Formula & Symmetry & System & experimental value & Method & Computed energy gap [eV] \\
\hline
PtO$_2$F$_2$ & P$\bar{1}$ & - & - & vdW-DF-cx & 1.09 \\
In$_3$AlP$_4$ & I$\bar{4}$2m & - & In3AlP4 (alloy, P63mc): band gap = 2.05 eV (nanostructure, 300 K, cathodoluminescence) & DFT-LDA & 1.19 \\
Sc$_3$SiC & Pm$\bar{3}$m & - & - & HSE & 0.00 \\
Hf2NbSe2Te4 & P3m1 & - & - & HSE12s & 0.00 \\
PbCdSTe & R3m & - & - & HSE & 1.17 \\
Mg$_4$ZnS$_5$ & I$\bar{4}$m2 & in the unit cell of Mg$_4$ZnSe$_5$ & - & GGA-PBEsol & 2.29 \\
W$_2$MoGeC$_4$ & P3m1 & in the unit cell of W$_2$MoSiC$_4$ & - & HSE12s+SOC & 0.00 \\
Bi2In2S5O & P1 & -0.75% biaxial strain in the (010) plane & - & DD-PBE0 & 1.83 \\
TiSnO$_4$ & Cmmm & in the unit cell of HfSnO$_4$ & - & HSE & 2.96 \\
InGa$_5$TlSb$_7$ & R3m & - & - & GGA-PBEsol & 0.00 \\
Cu$_4$SnSb & R$\bar{3}$m & - & - & GGA-PBEsol & 0.00 \\
Eu$_3$Bi$_2$ & P$\bar{3}$m1 & - & - & PBEsol+D3(BJ)+U+SOC & 0.00 \\
In$_4$Al$_4$PAs$_7$ & R3m & - & - & GGA-PBEsol & 0.49 \\
HfMnRu$_2$ & P4/mmm & in the unit cell of NbMnRu$_2$ & - & HSE & 0.00 \\
Zr$_2$Se & Cmcm & - & - & HSEsol & 0.00 \\
Ca2ZnO2Br2 & C2/m & - & - & r²SCAN & 4.32 \\
TaTiNb4Si4 & P4/m & - & - & GGA-PBEsol & 0.00 \\
ScTiS & P4/nmm & - & - & HISS & 0.00 \\
Sn7Ge3PbSi & P3m1 & - & - & HSE12 & 0.00 \\
SrHg2Si2 & I4/mmm & - & - & rev-vdW-DF2 & 0.00 \\
Sr2CaZr3N6 & C2/m & - & - & MS2 & 0.54 \\
MoPt$_3$ & Pm$\bar{3}$m & in the unit cell of CrPt$_3$ & - & TM & 0.00 \\
Co$_2$AlSi$_2$ & P$\bar{3}$m1 & +1.5% biaxial strain parallel to (10$\bar{1}$0), zero out-of-plane strain & - & r²SCAN & 0.00 \\
CdMgO$_2$ & P6$_3$/mmc & - & - & GGA-PBEsol & 0.00 \\